First-principles data

Q: What does PBE give for a (112̄0)-oriented surface of PbMgSSe (#160) (6.0 Å slab)?
A: The calculated minimum vertical band gap is 0.854 eV.

Task: estimate the PBE result for HfTiO₄ (#12).
Answer: calculated minimum vertical band gap 3.467 eV

Q: What does PBEsol give for the (100) surface of SnSiGe2 (Pmn21) (6.2 Å film, hydrogen-capped)?
A: The calculated minimum vertical band gap is 1.338 eV.

Q: What does HSE06 give for a (110)-oriented surface of zinc-blende BP (4.8 Å slab) (remark: doubtful: the step to a band edge, which was taken from another method's bands, may not hold here)?
A: The calculated minimum vertical band gap is 0.938 eV.
In the lab, BP (F-43m) shows a smallest direct gap of 4.25 eV (film, photo- and electroreflectance).

Q: What does PBEsol give for AgCuS (Pnma)?
A: The calculated minimum vertical band gap is 0.555 eV.
Measurements on AgCuS (room-temperature orthorhombic (beta), Cmc21) find a band gap of 0.9 eV (optical diffuse reflectance).

Task: estimate the PW91 result for a (112̄0)-oriented surface of Cs₂PtC₂ (#164) (11.5 Å slab).
Answer: calculated minimum vertical band gap 1.058 eV

Task: estimate the HSEsol result for SrCdF4 (R-3m).
Answer: calculated minimum vertical band gap 6.663 eV

Task: estimate the HSE06 result for YAgF₄ (#166).
Answer: calculated minimum vertical band gap 4.458 eV

Task: estimate the HSEsol result for the (100) surface of In2GaN3 (I-4m2) (6.9 Å film).
Answer: calculated minimum vertical band gap 1.418 eV

Task: estimate the PBEsol result for the (11-20) surface of Hg5SSe2Te2 (R3m) (6.6 Å film).
Answer: calculated minimum vertical band gap 0.715 eV

Task: estimate the PBE+D3(BJ) result for a two-dimensional crystal of LiCuHf₂Se₅ (#63) (2-layer stack).
Answer: calculated minimum vertical band gap 0.338 eV

Task: estimate the PBE+D3(BJ) result for a sheet of MoSeS (C2/m) (1 layer).
Answer: calculated minimum vertical band gap 1.649 eV

Q: What does HSE06@PBE give for 2H-MoTe2 (P63/mmc)?
A: The calculated minimum vertical band gap is 1.407 eV.
In experiments on it, the smallest direct gap is 1.06 eV (roughly, as the A exciton's energy, at an unstated temperature, by spectroscopic ellipsometry, on exfoliated multilayer flakes).

Task: estimate the HSE06@PBE result for a (001)-oriented surface of Al₂Si₂O₇ (#15) (13.2 Å slab).
Answer: calculated minimum vertical band gap 6.622 eV

Q: What does revPBE+D3(BJ) give for a sheet of beta-TeO2 (Pbca) (1 layer)?
A: The calculated minimum vertical band gap is 2.651 eV.
As measured, TeO2 (Pbca) has a band gap of 3.66 eV (nanostructure, 2 layers, scanning tunnelling spectroscopy).

Task: estimate the optB88-vdW result for a two-dimensional crystal of SnGeSe₂ (#26) (1-layer slab).
Answer: calculated minimum vertical band gap 1.214 eV